Computed values

monoclinic ZrO2 [P21/c] was studied in optB86b-vdW, where its a-axis lattice constant equals 5.138 Å, its b lattice parameter equals 5.248 Å, its c lattice constant equals 5.302 Å and its lattice angle β equals 99.20 deg. When it is measured, a = 5.148, b = 5.203, c = 5.316 Å (on the paper's own axes).

Within r²SCAN0, pyrite-type MnSe2 [Pa-3, cubic] is found to have an a-axis lattice constant of 6.457 Å. When MnSe2 (Pa-3) is measured, a = 6.43 Å (cubic).

half-Heusler HfCoSb was studied in PBE0, where its a-axis lattice constant equals 6.007 Å. In the lab, it shows a = 6.038 Å.

B33 ZrNi [Cmcm] was studied in HSE06+D3, where its a-axis lattice constant equals 3.166 Å, its b lattice parameter equals 9.869 Å and its c lattice constant equals 4.013 Å. As measured, it has a = 3.268, b = 9.937, c = 4.101 Å (diffraction, on the paper's own axes).

elpasolite Cs2NaFeCl6 was studied in LAK, where its a-axis lattice constant equals 10.327 Å. Measurements on it find a = 10.278 Å (30 K, neutron powder diffraction).

Within rVV10, L21 Cu2MnAl is found to have an a-axis lattice constant of 5.942 Å. In the lab, it shows a = 5.947 Å (Heusler (Cu2MnAl type), polycrystal, melt-spun ribbon, X-ray diffraction).

Within optB88-vdW, LaIn3 [Pm-3m, cubic] is found to have an a-axis lattice constant of 4.787 Å. In the lab, LaIn3 (Pm-3m) shows a = 4.739 Å.

Within r²SCAN+rVV10, Tl2TeI6 [P2_1/c, monoclinic] is found to have an a-axis lattice constant of 7.682 Å, a b lattice parameter of 8.340 Å, a c lattice constant of 13.541 Å and a lattice angle β of 123.75 deg. Experimentally, Tl2TeI6 (P21/c) has a = 7.765, b = 8.174, c = 13.756 Å (X-ray powder diffraction, on the paper's own axes).